formula & symmetry & system & method & remark & valence band maximum below the vacuum level [eV] & measured \\
\hline
NbTaIn$_2$P$_4$Br$_4$ & - & two-dimensional (2D) nanosheet & DFT (PBEsol) & doubtful & 5.90 & - \\
tetragonal BSbO$_4$ & No. 141 & (110) surface plane, 4.4 Å slab & r2SCAN meta-GGA & - & 8.41 & - \\
rhombohedral MgO$_2$ & No. 166 & (11$\bar{2}$0) surface plane, 4.8 Å slab & r2SCAN meta-GGA & - & 4.44 & - \\
rhombohedral SnPbSeTe & No. 160 & (11$\bar{2}$0) surface plane, 8.7 Å slab & r2SCAN meta-GGA & - & 4.70 & - \\
P & - & substitutional Si atom (Si$_{\mathrm{P}}$) in a sheet, 1 in every 32 substituted & HSE06 hybrid DFT & - & 6.19 & - \\
orthorhombic GeSc$_2$SeTe$_3$ & No. 44 & (010) surface plane, 8.6 Å slab & DFT-LDA & - & 4.62 & - \\
orthorhombic perovskite ZrSrO$_3$ & No. 62 & (001) surface plane, 8.6 Å slab & DFT (PBE) & - & 5.43 & - \\
orthorhombic GaIn$_2$Sb$_3$ & No. 44 & (010) surface plane, 13.5 Å slab & r2SCAN meta-GGA & - & 4.63 & - \\
trigonal SnSi$_2$CGe$_2$ & No. 156 & (11$\bar{2}$0) surface plane, 7.6 Å slab & DFT (PBEsol) & - & 4.65 & - \\
rhombohedral InSbSTe$_2$ & No. 160 & two-dimensional (2D) nanosheet, N = 3 layers & PBE+D3 & doubtful & 5.11 & - \\
rock-salt MgS & Fm-3m & (110) surface, 7.3 Å film & r2SCAN+D3(BJ) & - & 5.43 & - \\
rhombohedral ordered CdS$_{0.5}$Se$_{0.5}$ & No. 166 & (11$\bar{2}$0) surface plane, 7.9 Å slab & DFT (PBEsol) & - & 5.26 & - \\
monoclinic ordered Sc$_{0.6}$Al$_{0.4}$N & No. 12 & (100) surface plane, 17.6 Å slab & DFT (PBE) & - & 3.73 & - \\
monoclinic Zn$_2$CdMgS$_4$ & No. 8 & (010) surface plane, 5.9 Å slab & r2SCAN meta-GGA & - & 6.38 & - \\
orthorhombic BN & No. 42 & two-dimensional (2D) nanosheet, N = 4 layers & DFT (PBE) & - & 5.69 & - \\
tetragonal RbCs$_2$I$_3$ & No. 139 & (110) surface plane, 3.8 Å slab & HSE06@PBE & - & 6.05 & - \\
Mo$_2$WS$_4$Te$_2$ & - & two-dimensional (2D) nanosheet & DFT (PBEsol) & - & 5.22 & - \\
LiNbO3-type MgSiO$_3$ & - & (11$\bar{2}$0) surface plane, 9.7 Å slab & r2SCAN meta-GGA & - & 6.76 & - \\
monoclinic ordered MoTe$_{1.5}$S$_{0.5}$ & No. 8 & two-dimensional (2D) nanosheet, 1-layer & HSE06@PBE & doubtful & 5.35 & - \\
monoclinic BiCdS$_2$Br & No. 12 & (110) surface plane, 7.8 Å slab & DFT-LDA & - & 6.39 & - \\
rhombohedral In$_4$NP$_2$As & No. 160 & (11$\bar{2}$0) surface plane, 4.0 Å slab & RPBE & - & 5.15 & - \\
PtS2 & - & neutral Pt vacancy in a sheet, 36-atom cell & DFT (PBE) & - & 5.89 & - \\
GeSiN2O & Cc & (010) surface, 11.4 Å film & DFT (PBE) & - & 6.60 & - \\
monoclinic B$_4$N$_3$P & No. 8 & (010) surface plane, 6.8 Å slab & DFT (PBEsol) & - & 5.69 & - \\
orthorhombic ordered ZnS$_{0.5}$Se$_{0.5}$ & No. 26 & (010) surface plane, 20.2 Å slab & DFT (PBEsol) & - & 5.66 & - \\
YInSSe2 & R3m & sheet, 2 layers & HSE06@PBE & doubtful & 7.48 & - \\
pyrite-type GeO$_2$ & - & (001) surface plane, 9.5 Å slab & HSE06@PBE & - & 8.86 & - \\
alpha-GeSe & No. 62 & two-dimensional (2D) nanosheet, N = 4 layers & DFT-LDA & - & 4.46 & GeSe (orthorhombic (GeS-type, Pnma)): ionisation energy 5.47 eV (photoemission) \\
Sb$_2$Te$_3$ & - & neutral vacant Te site (Va$_{\mathrm{Te}}$) (3-fold site) in a sheet, simulation box of 35 atoms & HSE06 hybrid DFT & - & 4.85 & - \\
InGaSb2 & P3m1 & (11-20) surface, 9.1 Å film & r2SCAN meta-GGA & - & 4.97 & - \\
orthorhombic HgYCsSe$_3$ & No. 63 & (110) surface plane, 8.1 Å slab & rev-vdW-DF2 & - & 5.22 & - \\
MgSnI6 & - & sheet & LAK & - & 6.70 & - \\